Simulation summary

According to WC, the (110) surface plane of Cd₂SSe (P4/mmm, no. 123) (8.3 Å film) (remark: doubtful) has a N(E) within ~0.2 eV of E_F of 0.116 states/eV per atom.

Experiment gives Ge2SeS (alloy, Pnma) an ionisation energy of 5.6 eV (XPS). At the HSE06@PBE level, a sheet of Ge2SeS (Pmc21) (2 layers) (remark: doubtful) shows an ionization potential (IP) of 4.87 eV.